First-principles data

| crystal | symmetry | system | theory | remark | highest phonon wavenumber at q = 0 (without LO–TO splitting) [cm⁻¹] | experimental value |
|---|---|---|---|---|---|---|
| orthorhombic AuCaLi | Imm2 | at 3 GPa | PET-OMat-S (machine-learned potential) | without LO-TO splitting | 390 | - |
| Na6S2Se | I4/mmm | - | PET-OMat-S (machine-learned potential) | without LO-TO splitting | 248 | - |
| monoclinic PtS$_2$Se$_2$Sn | C2/m | +0.8% uniaxial strain along [001] | PET-MAD-S 1.6+D3(BJ) (machine-learned potential) | without LO-TO splitting | 321 | - |
| ZrRh2Ga | I4/mmm | - | PBEsol | without LO-TO splitting | 225 | - |
| TaCo5 | Cmmm | - | r2SCAN | without LO-TO splitting | 281 | - |
| MgTe | Fm-3m | at 0.5 GPa | r2SCAN | without LO-TO splitting | 151 | MgTe (phase not stated) at ambient pressure: zone-centre TO phonon 235 cm⁻¹ (300 K, Raman spectroscopy) |
| tetragonal Ag$_2$Ga$_2$Sr | I4/mmm | - | HSE12s | without LO-TO splitting | 193 | - |
| low quartz (silicon(IV) oxide) | - | - | PBEsol | without LO-TO splitting | 1140 | highest zone-centre phonon 1157 cm⁻¹ (1.5 K, infrared reflectivity fit) |
| tetragonal GeIn$_4$S$_3$ | I4/mmm | - | r2SCAN | without LO-TO splitting | 213 | - |
| Hg3S2Se | Cmc21 | - | SevenNet-l3i5 (machine-learned potential) | without LO-TO splitting | 257 | - |
| TiFeNiAl | F-43m | +4.5% biaxial strain in the (001) plane | r2SCAN | without LO-TO splitting | 360 | - |
| orthorhombic AlInTe$_3$ | Cmc2$_1$ | - | LDA | without LO-TO splitting | 342 | - |
| MgTa2O6 | P42/mnm | +3% biaxial strain in the (001) plane, other dimensions held | PBEsol | without LO-TO splitting | 823 | - |
| tetragonal CsSnI$_3$ (caesium tin iodide) | I4/mcm | - | PBEsol | without LO-TO splitting | 114 | - |
| trigonal AgF$_6$GaSn | P3 | +1.5% biaxial strain in the (0001) plane | r2SCAN | without LO-TO splitting | 522 | - |
| tetragonal In$_6$Ir | P4/mmm | -1% biaxial strain in the (001) plane | r2SCAN | without LO-TO splitting | 161 | - |
| KAg3ZrSe4 | P-43m | +0.8% uniaxial strain along [110] | HISS | without LO-TO splitting | 289 | - |
| tetragonal Fe$_2$GaTi$_3$ | P4/mmm | - | r2SCAN | without LO-TO splitting | 351 | - |
| hexagonal AgLiNaSb | P6$_3$mc | +1% biaxial strain in the (0001) plane | PET-OMat-S (machine-learned potential) | without LO-TO splitting | 299 | - |
| Ti4RuPd | P4/mmm | -3% biaxial strain in the (001) plane, other dimensions held | HSE06 | without LO-TO splitting | 370 | - |
| Ag5BrI4 | I4/mmm | +2% biaxial strain in the (110) plane, other dimensions held | r2SCAN | without LO-TO splitting | 109 | - |
| rhombohedral Ag$_2$F$_6$RbRh | R-3 | +0.8% biaxial strain in the (11-20) plane | PBEsol | without LO-TO splitting | 499 | - |
| Rh2PdZn3 | P4/mmm | at 8 GPa | r2SCAN | without LO-TO splitting | 245 | - |
| Cs2MoF5 | P4/mmm | - | HSE06 | not the ground state; without LO-TO splitting | 507 | - |
| rhombohedral Cl$_6$Cu$_2$Te | R-3 | - | rVV10 | without LO-TO splitting | 248 | - |
| trigonal Be$_2$P$_2$Sr | P-3m1 | - | PET-OMat-S (machine-learned potential) | without LO-TO splitting | 508 | - |
| TaW3Mo4 | Pmmm | +0.75% biaxial strain in the (100) plane | EAM (force field) | without LO-TO splitting | 257 | - |
| orthorhombic C$_3$Ge$_7$ | Imm2 | - | PBEsol | without LO-TO splitting | 597 | - |
| KRb₄H₅ | R3̄m | - | PBEsol | without LO-TO splitting | 739 | - |
| cubic AgMg$_2$Sb | Fm-3m | - | r2SCAN | without LO-TO splitting | 189 | - |
| trigonal BrCsO$_6$Pd | P312 | - | PBEsol | without LO-TO splitting | 647 | - |
| In5AlN3P3 | P3m1 | - | PBEsol | without LO-TO splitting | 676 | - |